Computed values

| crystal | symmetry | functional | bulk modulus [GPa] | measured |
|---|---|---|---|---|
| SrPbO3 | Imma | SevenNet-0 (machine-learned potential) | 102 | - |
| CuTe | Fm-3m | r2SCAN+D3(BJ) | 85 | - |
| Li2VNbO6 | Amm2 | SevenNet-0 (machine-learned potential) | 61 | - |
| CaIn2C2 | P2/m | WC | 78 | - |
| ordered ZnS0.5Te0.5 | P-4m2 | PBE+D3 | 60 | - |
| In2AlSb3 | I-4m2 | GGA-PBEsol | 46 | - |
| 3C-GaP | - | r²SCAN | 88 | bulk modulus 88.7 GPa |
| ordered CoGe0.25Si0.75 | P21 | SevenNet-l3i5 (machine-learned potential) | 195 | - |